Computed values

| Compound | Space group | System | Theory | Calculated smallest valence-to-conduction band gap at the same k-point [eV] | measured |
|---|---|---|---|---|---|
| ordered Ba<sub>0.25</sub>Ca<sub>0.75</sub>O | C2/m, no. 12 | (010)-plane biaxial strain: -2.25% | HSE06@PBE | 4.752 | - |
| Hf<sub>3</sub>SnO<sub>8</sub> | Pmm2, no. 25 | -2% axial strain in the [100] direction | mBJ | 4.107 | - |
| 6H-SiC | P63mc | started as P63mc (form 1) | PBE | 3.137 | SiC (3C, F-43m): smallest direct gap 6.0 eV (298 K) |
| SnO<sub>2</sub> | - | sheet, ε<sub>yy</sub> = +2%, other strain components zero, y in-plane and ⊥ shortest lattice vector | HSE06 | 4.842 | - |
| ThPdSn | F-43m, no. 216 | - | r2SCAN | 0.662 | - |
| In4Te2SeS | P3m1 | -4.5% biaxial strain in the (0001) plane | PBE0 | 1.578 | - |
| cubic BaTiO3 | Pm-3m | - | GW (G0W0 from PBE) | 3.174 | band gap 3.41 eV (thermal gap from high-temperature equilibrium conductivity (above 600 C), conductivity minimum vs PO2) |
| Al<sub>2</sub>B<sub>3</sub>N<sub>5</sub> | Cm, no. 8 | (001)-plane biaxial strain: -3% | HSE06 | 4.391 | - |
| cubic perovskite SrHfO<sub>3</sub> | - | under 8 GPa | GW (G0W0 from PBE) | 5.882 | SrHfO3 (Pnma): band gap 6.1 eV (film, spectroscopic ellipsometry) |
| TiSiO<sub>4</sub> | Cmmm, no. 65 | - | GW (G0W0 from LDA) | 2.870 | - |
| cubic CsGeCl<sub>3</sub> | Pm-3m, no. 221 | - | TASK | 1.360 | - |
| CdZnSSe | Pmm2 | +2.4% uniaxial strain along [010] | HSE06@PBE | 1.873 | Cd0.5Zn0.5S0.5Se0.5 (wurtzite, P63mc): band gap 2.45 eV (film, 300 K, optical transmission) |